Simulation summary

Q: What does r2SCAN give for CuYTe2O8 (space group P-1) (on the lattice of YCuW2O8)?
A: The lowest ω_opt(Γ) (< 0 if imaginary) is -63.69 cm-1.

Q: What does HSE06 give for InNaLi2Cl6 (space group R3) (-1.6% biaxial strain in the (10-10) plane)?
A: The lowest ω_opt(Γ) (< 0 if imaginary) is 81.21 cm-1.

Q: What does PET-OMat-S (machine-learned potential) give for Mn5HgS2Te4 (space group P3m1) (remark: not the ground state)?
A: The bulk elastic modulus is 34 GPa.

Q: What does r2SCAN give for Pb2HgCl4 (space group C2/m) (on the lattice of HgPb2Br4)?
A: The mean nearest-neighbor separation is 2.898 Å and the average first-shell bond length around the Cl site is 3.085 Å.

Q: What does MACE-MPA-0 (machine-learned potential) give for Pt3Ba (space group R-3m) (-1.5% uniaxial strain along [11-20])?
A: The lowest ω_opt(Γ) (< 0 if imaginary) is 30.68 cm-1.

Q: What does LDA give for Ti3Ni2Ga (space group P4/mmm)?
A: The calculated band gap is 0.0 eV.

Task: estimate the TASK result for ordered Mg0.4Hg0.2Zn0.4Se (space group I-4m2) (at 1.5 GPa).
Answer: calculated band gap 2.2 eV

Q: What does PET-OMat-S (machine-learned potential) give for Sn4VTa3 (space group Amm2)?
A: The speed of sound (shear waves, polycrystal) is 1.796 km/s and the ΘD (elastic) is 213.7 K.

Q: What does r2SCAN give for Ga5InN6 (space group P3m1)?
A: The calculated band gap is 1.2 eV.

Q: What does LDA (VWN) give for GeSb4STe6 (space group P-3m1)?
A: The calculated direct gap Eg,dir is 0.232 eV.

Task: estimate the AM05+SOC result for Ni3Ti2 (space group C2/m).
Answer: mean density of states in a window of roughly ±0.2 eV centred on EF 0.963 states/eV per atom

Task: estimate the PBEsol result for ordered Cd0.2Hg0.4Zn0.4S (space group I-4m2) (remark: without LO-TO splitting).
Answer: highest phonon wavenumber at q = 0 (without LO–TO splitting) 302 cm-1

Q: What does PBEsol give for SnAuAs (space group R3m)?
A: The elastic stiffness constant C13 is 34.85 GPa, the elastic stiffness constant C33 is 232.2 GPa, the elastic stiffness constant C44 is 6.11 GPa and the VRH Poisson's ratio is 0.339.

Q: What does HSE06 give for ZnYPO (space group R-3m)?
A: The calculated direct gap Eg,dir is 2.109 eV.

Task: estimate the HSE06 result for Mo2NbTiO6 (space group R3).
Answer: maximum local spin moment 2.000 μ_B

Task: estimate the r2SCAN result for CuHgBa2 (space group R3m).
Answer: mean density of states in a window of roughly ±0.2 eV centred on EF 0.895 states/eV per atom and Fermi velocity averaged over the Fermi surface 3.530 10⁵ m/s

Q: What does PET-OMat-S (machine-learned potential) give for In2ZnSe4 (space group Fd-3m)?
A: The volume is 26 Å3/atom.
Measurements on In2ZnSe4 (I-4) find a volume of 26.60 Å³/atom (diffraction).

Task: estimate the HSE06 result for MoZrSeTe3 (space group P3m1) (remark: doubtful: it includes the strain energy of another functional's geometry).
Answer: formation enthalpy -0.7 eV per atom

Q: What does LDA give for As2SSe2 (space group R-3m) (+3% biaxial strain in the (0001) plane, other dimensions held) (remark: doubtful: the gap is so narrow that the bands may be crossed or inverted)?
A: The calculated direct gap Eg,dir is 0.070 eV.

Task: estimate the PBEsol result for MgSrPCl (space group P3m1) (remark: without LO-TO splitting).
Answer: highest phonon wavenumber at q = 0 (without LO–TO splitting) 307 cm-1

Task: estimate the rMS-RPBEl result for Nb3CuN (space group Pm-3m).
Answer: mean density of states in a window of roughly ±0.2 eV centred on EF 0.857 states/eV per atom

Task: estimate the LDA result for PdNb3 (space group Pm-3n).
Answer: VRH Poisson's ratio 0.343, longitudinal sound speed in the polycrystalline material 5.772 km/s, speed of sound (shear waves, polycrystal) 2.824 km/s and ΘD (elastic) 368.9 K

Q: What does SevenNet-l3i5 (machine-learned potential) give for ordered Sr0.5Ca0.5NbNO2 (space group I4mm)?
A: The volume is 14 Å3/atom.

Q: What does vdW-DF3-opt1 give for BaWF6 (space group Fm-3m) (+2% uniaxial strain along [001], other dimensions held) (remark: doubtful: the average over energy may be far from the value at the Fermi level itself, and can even change the other way)?
A: The mean density of states in a window of roughly ±0.2 eV centred on EF is 1.946 states/eV per atom.